First-principles data

K$_{2}$WO$_{4}$ (space group C2/m, monoclinic) by DFT (r2SCAN) → cell parameter a 12.400 Å, b lattice parameter 6.100 Å, c-axis length 7.549 Å [experimental value: a = 12.39, b = 6.105, c = 7.56 Å (crystal structure determination, on the paper's own axes)]
B4C (space group Cm) by PET-MAD (a learned potential that was trained on r2SCAN), at its own relaxed structure and not DFT's → formation enthalpy -0.12 eV/atom [experimental value: B4C (R-3m): formation enthalpy = -71.1 kJ/mol (298.15 K)]
LaV2Al20 (space group Fd-3m) by vdW-DF3-opt2 → net spin moment 0.00 μB/atom
β-Ga$_{2}$Se$_{3}$ by hybrid DFT (HSE06) → calculated direct band gap 2.10 eV [experimental value: band gap = 1.98 eV (β, 300 K, electrical)]
α-BeBr$_{2}$ by HSEsol → calculated bandgap 6.42 eV
BiTeI (space group P3m1) by OFR2 → volume per atom 38.2 Å³/atom
cotunnite (PbCl$_{2}$) (space group Pnma, orthorhombic) by DFT-LDA → formation enthalpy -1.34 eV/atom [experimental value: formation enthalpy = -359 kJ/mol (standard enthalpy quoted from a thermochemical table)]
rock-salt BaO (space group Fm-3m, cubic) by LAK (remark: without LO-TO splitting) → maximum zone-center phonon frequency (no LO-TO splitting) 107 cm^-1 [experimental value: highest zone-centre phonon = 146 cm⁻¹ (infrared TO mode)]
AgNbO$_{3}$ (space group Pbcm, orthorhombic), on the r2SCAN structure by PBEsol with its own U and V → calculated bandgap 2.23 eV [experimental value: band gap = 2.8 eV (polycrystal, UV-vis absorption)]
AlN by rVV10 → isotropic shear modulus 125 GPa, aggregate Young's modulus 306 GPa, Poisson's ratio (polycrystalline average) 0.231, elastic modulus C$_{11}$ 375 GPa, elastic modulus C$_{12}$ 121 GPa, elastic modulus C$_{13}$ 88.6 GPa [experimental value: shear modulus = 127 GPa (ceramic, hot pressed, 1% porosity), Young's modulus = 330 GPa (hexagonal), Poisson's ratio = 0.26, C11 = 410 GPa (wurtzite, 300 K), C12 = 149 GPa (wurtzite, 298 K), C13 = 98.9 GPa (single crystal, 300 K)]
CsGdCdSe$_{3}$ (space group Cmcm, orthorhombic) by RPBE (remark: in its own antiferromagnetic order) → net spin moment 0.00 μB/atom
Au by PBE+D3 → isotropic shear modulus 24.8 GPa, aggregate Young's modulus 70.7 GPa, Poisson's ratio (polycrystalline average) 0.428, elastic modulus C$_{11}$ 182 GPa, elastic modulus C$_{12}$ 154 GPa, elastic modulus C$_{13}$ 154 GPa [experimental value: shear modulus = 27.6 GPa, Young's modulus = 79 GPa (fcc, 293 K, annealed), Poisson's ratio = 0.42, C11 = 186 GPa (fcc, single crystal, 298 K), C12 = 162 GPa (fcc)]